PaBr4 (I41/amd): theory against experiment

### Density
| source | value | notes |
|---|---|---|
| measured | 5.9 g/cm³ | 298 K |
| r2SCAN meta-GGA | 5.69 g/cm³ | calculated |
| DFT (PBEsol) | 6.012 g/cm³ | calculated |
| r2SCAN+rVV10 | 5.86 g/cm³ | calculated |

### Volume
| source | value | notes |
|---|---|---|
| measured | 30.98 Å³/atom | diffraction |
| SevenNet-l3i5 (machine-learned potential) | 32.78 Å³/atom | calculated |
| r2SCAN+rVV10 | 31.21 Å³/atom | calculated |
| r2SCAN meta-GGA | 32.17 Å³/atom | calculated |
| DFT (PBEsol) | 30.41 Å³/atom | calculated |
| MACE-MPA-0 (machine-learned potential) | 32.55 Å³/atom | calculated |